DFT results

Sc3TaO7 [C2221], +1% biaxial strain in the (001) plane; PBE; energy difference ΔE with respect to the unstrained lattice 1.661 meV atom⁻¹; mean biaxial stress (tension positive) 2.519 GPa
CsCl-type PtSc; PBE; atomic volume 18.0 Å³ per atom [experiment: volume 17.45 Å³/atom (diffraction)]
cubic NiW2 [Fm-3m]; PBEsol; density 15.20 g/cm^3; average nearest-neighbor distance 2.473 Å; a 5.712 Å; mean distance d_avg of the 4 nearest atoms from the W site 2.473 Å
cubic AuCd3 [Pm-3m], +1.6% biaxial strain in the (001) plane; MACE-MPA-0 (machine-learned potential); atomic volume 20.6 Å³ per atom [experiment: unstrained AuCd3 (P63cm): volume 20.38 Å³/atom (diffraction)]
MgCdZnSe3 [P3m1]; PBE (remark: without LO-TO splitting); highest phonon wavenumber at q = 0 (without LO–TO splitting) 312 cm⁻¹
rock salt SeSn, on the lattice of PbSe; PBEsol; polycrystalline longitudinal elastic wave velocity vl 3.636 km/s; polycrystalline transverse sound velocity 2.179 km/s; Debye characteristic temperature from elastic data 235.3 K [experiment: unstrained SeSn (Pnma): transverse speed of sound 1250 m/s (ultrasonic pulse echo); unstrained SeSn (orthorhombic distorted rock salt, Pnma): Debye temperature 188 K (300 K); unstrained SeSn (α, Pnma): longitudinal speed of sound 2717 m/s, or 2.717 km/s]
orthorhombic Mn2O6W [Cmce]; PBE+U; atomic volume 11.5 Å³ per atom
Ta3W2Ru5 [P4/mmm]; PBEsol; formation energy from the elements -0.08 eV/atom
tetragonal CaGa2Mn2 [I4/mmm]; vdW-DF2; DOS within ~0.2 eV of EF 0.834 states/eV per atom; DOS spin polarization near EF -54.42 %; largest local spin magnetic moment μ_spin 3.024 μ_B
trigonal AsGaInN [P3m1]; PBE; single-crystal elastic constant C33 140.7 GPa; single-crystal elastic constant C44 26.73 GPa; Poisson's ratio from the Hill-averaged bulk and shear moduli 0.355; hardness (Vickers, empirical estimate) 3.210 GPa; polycrystalline longitudinal elastic wave velocity vl 4.080 km/s; polycrystalline transverse sound velocity 1.934 km/s
ZrVBi3Sb [Pnnm]; PBE; magnetic moment 0.21 μ_B/atom
WMoO6 [Amm2], at 3 GPa; vdW-DF2; average electron effective mass 0.44 m0
NbTaGa6 [C2/m]; WC; DOS within ~0.2 eV of EF 0.172 states/eV per atom
monoclinic AlGa5N3Sb3 [Pm], +2% biaxial strain in the (010) plane; PBE; a 7.996 Å; b lattice parameter 3.252 Å; c lattice constant 11.03 Å; density 4.572 g/cm^3; average nearest-neighbor distance 2.184 Å; d_min(Al–first shell) 1.844 Å
monoclinic GeO4Si [C2/m]; rigid-ion Morse (force field); atomic volume 8.9 Å³ per atom
tetragonal Ge3Si [P-4m2], -0.75% uniaxial strain along [100]; PET-OMat-S (machine-learned potential); atomic volume 22.8 Å³ per atom
cubic GeS [F-43m]; PET-OMat-S (machine-learned potential) (remark: doubtful: it includes the strain energy of another functional's geometry); energy relative to the Pnma phase 270.5 meV atom⁻¹
La8S [P-62m]; PBEsol; density 6.618 g/cm^3; average nearest-neighbor distance 3.258 Å; a 9.432 Å; c lattice constant 3.724 Å; mean distance d_avg of the 6 nearest atoms from the S site 2.955 Å
Cd2Cl6Zn, 2D slab, +3.6% biaxial strain in its plane; LDA; wavenumber of the lowest-lying optical phonon at the Brillouin zone centre (negative if imaginary) 46.34 cm⁻¹
orthorhombic Hg6SSeTe4 [C222]; Stillinger-Weber (force field); G_Hill 15.95 GPa; aggregate Young's modulus Y (VRH) 43.00 GPa; Poisson's ratio from the Hill-averaged bulk and shear moduli 0.348; polycrystalline longitudinal elastic wave velocity vl 2.904 km/s; polycrystalline transverse sound velocity 1.403 km/s; Debye characteristic temperature from elastic data 149.2 K
trigonal BIn3N4 [P3m1]; LAK; formation energy from the elements 0.06 eV/atom
2H-CSi [P63mc], -2.25% uniaxial strain along [11-20]; PBE; direction-averaged hole mass mh (harmonic mean) 0.691 m0 [experiment: unstrained CSi (6H, P63mc): hole mass 1 m_e (single overall value)]
monoclinic Al3O6Sc [Cm], +3.6% biaxial strain in the (100) plane; r²SCAN (remark: doubtful); average electron effective mass 1.41 m0
tetragonal BaO2; optB88-vdW; atomic volume 16.9 Å³ per atom [experiment: volume 16.52 Å³/atom (diffraction)]